First-principles data

Crystal & Space group & lab value & Theory & Remark & Result \\
\hline
At2Cs & #139 & - & HSE06 & - & calculated Eg (direct) 1.86 eV; calculated SOC-corrected band gap 1.34 eV; calculated direct band gap with SOC 1.34 eV \\
O5Sc2Sr2 & #123 & - & HSE06 & - & calculated Eg (direct) 3.50 eV; calculated SOC-corrected band gap 3.50 eV \\
SrGaCmO4 & I4mm & - & HSE06 & - & calculated Eg (direct) 4.99 eV; calculated SOC-corrected band gap 4.66 eV \\
LiO2Tl & #141 & - & HSE06 & - & calculated Eg (direct) 2.52 eV; calculated SOC-corrected band gap 1.22 eV; calculated direct band gap with SOC 2.51 eV \\
HPS2 & #33 & - & r2SCAN+rVV10 & - & calculated Eg (direct) 2.86 eV \\
perovskite CrO3Tb & - & band gap 3.27 eV (powder, UV-Vis diffuse reflectance) & HSE06 & 4f levels left out & calculated Eg (direct) 4.50 eV \\
HfO4Zr & #65 & - & GW (G0W0@r2SCAN) & - & calculated Eg (direct) 5.84 eV; quasi-particle pole strength at the valence band top 0.77; Z_CBM 0.81; calculated SOC-corrected band gap 5.84 eV; calculated direct band gap with SOC 5.84 eV \\
NaBaVF6 & P312 & - & HSE06 & - & calculated Eg (direct) 3.75 eV \\
KO8S2Tc & #148 & - & r2SCAN & - & calculated Eg (direct) 0.73 eV \\
Ru(CO)6(BF4)2 & I4/m & - & r2SCAN+rVV10 & - & calculated Eg (direct) 5.77 eV \\
Cd5Cl11Cs & #12 & - & HSE06 & - & calculated Eg (direct) 4.61 eV; calculated SOC-corrected band gap 4.44 eV \\
CuZnCoF6 & C2/c & - & HSE06 & - & calculated Eg (direct) 3.33 eV \\
AsBaO6Te & #149 & - & HSE06 & - & calculated Eg (direct) 3.46 eV \\
Rb2PaCl6 & P-3m1 & - & HSE06 & - & calculated Eg (direct) 3.38 eV \\
cubic double perovskite Ba2MgO6W & - & - & GW (G0W0@r2SCAN) & - & calculated Eg (direct) 4.85 eV; quasi-particle pole strength at the valence band top 0.76; Z_CBM 0.81; calculated SOC-corrected band gap 4.76 eV; calculated direct band gap with SOC 4.83 eV \\
CsK3Te6U2 & #12 & - & HSE06 & - & calculated Eg (direct) 1.90 eV \\